How well do first-principles methods describe triple perovskite LiBa3Os2O9?

Volume. Calculations give 13.73 Å³/atom with r2SCAN meta-GGA. In the lab it is 13.75 Å³/atom (diffraction).